| Formula | Space group | Case | Functional | Result | observed |
|---|---|---|---|---|---|
| cubic Br<sub>3</sub>CsPb | - | -4.5% strain along [001], no Poisson relaxation | PBEsol | harmonic average of the effective mass of holes over crystal directions 0.107 m0; energy difference ΔE with respect to the unstrained lattice 16.11 meV/atom; uniaxial normal stress (compression negative) -3.062 GPa | unstrained Br3CsPb (Pnma): hole mass 0.24 m_e (single crystal, angle-resolved photoelectron spectroscopy) |
| ordered Sn<sub>0.4</sub>Ge<sub>0.6</sub>S<sub>0.2</sub>Se<sub>0.8</sub> | R3m | ε<sub>biax</sub> = +1.2% in the (10-10) plane | r2SCAN | energy difference ΔE with respect to the unstrained lattice 0.956 meV/atom; half-trace of the in-plane stress tensor (compression negative) 0.602 GPa | - |
| AgAuInNi<sub>2</sub> | R3m | - | r2SCAN | density 11.36 g/cm3; mean distance to the closest neighbouring atom 2.638 Å; cell parameter a 2.916 Å; cell length c 31.99 Å; mean bond length between the Ni site and its 12 nearest neighbours 2.780 Å | - |
| anatase O<sub>2</sub>Ti | I4<sub>1</sub>/amd | under +1.12% shear between [001] and [100] | DD-RSH-CAM | computed minimum direct energy gap 4.950 eV | unstrained O2Ti (anatase, I41/amd): smallest direct gap 3.5 eV |